## RuCo2NiSi8 [R3m], +2% biaxial strain in the (10-10) plane
PBE results
lattice constant c: 39.44 Å
D_calc: 5.053 g/cm³
⟨d_NN⟩: 2.329 Å
minimum distance from Si to its nearest neighbors: 2.278 Å
distance from silicon to the furthest atom in its first coordination sphere: 2.834 Å
out-of-plane strain normal to (10-10): -1.984 %

## ZrMo2N3 [P6322], -1.2% biaxial strain in the (11-20) plane
LDA results
lattice constant c: 5.636 Å
D_calc: 8.803 g/cm³
⟨d_NN⟩: 2.162 Å
minimum distance from Mo to its nearest neighbors: 2.143 Å
distance from molybdenum to the furthest atom in its first coordination sphere: 2.214 Å
out-of-plane strain normal to (11-20): 1.208 %

## Cd₅S₄Se [R3m], -1.6% biaxial strain in the (10-10) plane
PBEsol results
lattice constant c: 50.18 Å
D_calc: 5.090 g/cm³
⟨d_NN⟩: 2.521 Å
minimum distance from Se to its nearest neighbors: 2.590 Å
distance from selenium to the furthest atom in its first coordination sphere: 2.617 Å
out-of-plane strain normal to (10-10): 1.807 %

## HfTi2Nb2N5 [R3m], -1% uniaxial strain along [11-20]
r2SCAN results
lattice constant c: 38.20 Å
D_calc: 8.480 g/cm³
⟨d_NN⟩: 2.167 Å
minimum distance from N to its nearest neighbors: 2.122 Å
distance from nitrogen to the furthest atom in its first coordination sphere: 2.230 Å
⟨ε_⊥⟩: 0.277 %

## alpha-WO₃ [P4/nmm], -1.5% biaxial strain in the (100) plane
PBEsol results
lattice constant c: 3.855 Å
D_calc: 7.021 g/cm³
⟨d_NN⟩: 1.837 Å
minimum distance from O to its nearest neighbors: 1.778 Å
distance from oxygen to the furthest atom in its first coordination sphere: 1.897 Å
out-of-plane strain normal to (100): 1.368 %
measured: unstrained WO3 (monoclinic, P21/c): density = 7.2 g/cm³; unstrained WO3 (α (tetragonal), P4/nmm): a = 5.25, c = 3.915 Å (phase stable 720 to 900 C)

## FeCo2 [R3m], -1.5% biaxial strain in the (10-10) plane
PBEsol results
lattice constant c: 10.86 Å
D_calc: 8.884 g/cm³
⟨d_NN⟩: 2.360 Å
minimum distance from Fe to its nearest neighbors: 2.233 Å
distance from iron to the furthest atom in its first coordination sphere: 2.815 Å
out-of-plane strain normal to (10-10): 1.190 %

## hexagonal TiZnO₃, +2.4% biaxial strain in the (11-20) plane
PBEsol results
lattice constant c: 14.16 Å
D_calc: 5.091 g/cm³
⟨d_NN⟩: 1.896 Å
minimum distance from Ti to its nearest neighbors: 1.854 Å
distance from titanium to the furthest atom in its first coordination sphere: 2.105 Å
out-of-plane strain normal to (11-20): -1.968 %
measured: unstrained TiZnO3 (R-3): density = 5.12 g/cm³ (298 K); unstrained TiZnO3 (ecandrewsite (ilmenite type), R-3): a = 5.077, c = 13.92 Å (powder)

## Sr₂N [R-3m], -0.5% uniaxial strain along [0001]
PBEsol results
lattice constant c: 20.56 Å
measured: unstrained Sr2N (anti-CdCl2 type, R-3m): a = 3.857, c = 20.696 Å (neutron powder diffraction)

## MoCrO₆ [P4mm]
PBEsol results
remark: doubtful
lattice constant c: 4.181 Å

## Ba2HfS4 [I4/mmm], +1.5% biaxial strain in the (100) plane
PBE results
lattice constant c: 16.02 Å
D_calc: 4.850 g/cm³
⟨d_NN⟩: 2.702 Å
distance from barium to the furthest atom in its first coordination sphere: 3.539 Å
out-of-plane strain normal to (100): -0.636 %
measured: unstrained Ba2HfS4 (I4/mmm): a = 4.834, c = 15.842 Å (powder X-ray diffraction)

## Ge₅Si₇ [P3m1], -1.5% biaxial strain in the (10-10) plane
PBE results
lattice constant c: 19.18 Å
D_calc: 3.653 g/cm³
⟨d_NN⟩: 2.379 Å
minimum distance from Si to its nearest neighbors: 2.355 Å
distance from silicon to the furthest atom in its first coordination sphere: 2.409 Å
out-of-plane strain normal to (10-10): 0.679 %

## H₂O [P4₂nm], +3.6% uniaxial strain along [001]
r2SCAN+D3(BJ) results
lattice constant c: 3.271 Å
D_calc: 1.674 g/cm³
⟨d_NN⟩: 0.984 Å
minimum distance from H to its nearest neighbors: 0.984 Å
distance from hydrogen to the furthest atom in its first coordination sphere: 0.984 Å
⟨ε_⊥⟩: -1.299 %
measured: unstrained H2O (ice, P63/mmc): density = 920 kg/m³ (solid)